According to PET-OMAD-S (machine-learned potential), PbSi9 [Imm2] (remark: without LO-TO splitting) has an ω_max(Γ) of 491 cm⁻¹. At the GGA-PBEsol level, BaInIrZn [R3m] (remark: without LO-TO splitting) shows an ω_max(Γ) of 197 cm⁻¹. According to LDA, Ge₂Rh₃Sc₃Si [P-62m] has a calculated band gap of 0.0 eV. At the LDA level, FeMnNi [I4mm] (remark: doubtful) shows a N(E) within ~0.2 eV of E_F of 1.351 states/eV per atom, a Fermi-surface average of v_F of 2.466 10⁵ m/s, a spin polarization near E_F of -14.52 % and a maximum spin magnetic moment on a single atom of 1.344 μ_B. Experimentally, unstrained AgCNS (Pnnm) has a volume of 20.16 Å³/atom (diffraction). At the MACE-MPA-0+D3(BJ) (machine-learned potential) level, orthorhombic AgCNS (-3% biaxial strain in the (001) plane) shows a V/N of 20 A^3/atom. According to r2SCAN+D3(BJ), Se₇TeW₃Zr [P3m1] (remark: without LO-TO splitting) has an ω_max(Γ) of 306 cm⁻¹. According to r²SCAN, AuCu₄Pd [F-43m] has a N(E) within ~0.2 eV of E_F of 0.415 states/eV per atom. At the GGA-PBEsol level, Co₂LaMn [R-3m] shows a lowest optical-branch frequency at the BZ center (negative for an imaginary mode) of 76.61 cm⁻¹. At the GGA-PBEsol level, GaIn₄Sb₅ [I-4] shows a ΔE_f of -0.1 eV atom⁻¹. At the GGA-PBEsol level, In₂NSb [P-4m2] shows a N(E) within ~0.4 eV of E_F of 0.463 states/eV per atom. At the PET-OMat-S (machine-learned potential) level, Ge₂SiSnTe₈ [P-4] (remark: doubtful: it relaxed to a cell whose proportions differ from the given one's by over 8%) shows an elastic stiffness coefficient c11 of 14.32 GPa, an elastic stiffness coefficient c12 of -4.12 GPa, an elastic stiffness coefficient c13 of 11.94 GPa, an elastic stiffness coefficient c33 of 21.56 GPa and an elastic stiffness coefficient c44 of 8.59 GPa. According to M06-SX, Be2Zn2Se3Te [R3m] has a calculated band gap of 2.0 eV. According to vdW-DF3-opt1, C₃GeSi₃Sn₅ [Cm] (-1% biaxial strain in the (010) plane) has a N(E) within ~0.4 eV of E_F of 0.114 states/eV per atom. According to PET-OMat-S (machine-learned potential), CaGaNi₂Si [I4mm] has a lowest optical-branch frequency at the BZ center (negative for an imaginary mode) of 108.9 cm⁻¹. At the optB88-vdW level, B₄Ir [R-3m] (remark: doubtful: it includes the strain energy of another functional's geometry) shows a ΔE_f of 0.1 eV atom⁻¹. Experimentally, BrCs (Pm-3m) has a static permittivity of 6.39 (low temperature). According to r²SCAN, BrCs [P6₃/mmc] has a static relative permittivity of 5. According to PET-OMat-S (machine-learned potential), C₃V₂W [Amm2] has a lowest optical-branch frequency at the BZ center (negative for an imaginary mode) of 160.1 cm⁻¹. According to HSE, Co₃GeIrSi₃ [R3] has a calculated band gap of 0.0 eV. According to r²SCAN, alpha-O₂Pb (+0.5% uniaxial strain along [100]) has a lowest optical-branch frequency at the BZ center (negative for an imaginary mode) of 82.22 cm⁻¹. At the GGA-PBEsol level, VCrNi10 [C2/m] shows a mixing energy relative to CrNi₅ and VNi₅ in the Cmmm structure of -0.654 meV/atom, a VRH Poisson's ratio of 0.301, a polycrystalline longitudinal sound velocity of 6.471 km/s, a transverse acoustic velocity v_T in polycrystalline form of 3.453 km/s and a Debye temperature from elastic constants of 523.7 K. At the CHGNet 0.3.0 (machine-learned potential) level, Br₄Cu₂KLi [I222] (-1% uniaxial strain along [010]) (remark: without LO-TO splitting) shows an ω_max(Γ) of 290 cm⁻¹. At the SG4 level, Cu3Au-type HfPt₃ (-1.5% biaxial strain in the (001) plane) shows a lowest optical-branch frequency at the BZ center (negative for an imaginary mode) of 116.3 cm⁻¹. According to r²SCAN, NbTaMo4 [P3m1] has an electrical resistivity at 300 K of 5 μΩ cm. According to optPBE-vdW, GeMgO₄Rb₂ [I-4] has a Debye temperature from elastic constants of 321.3 K.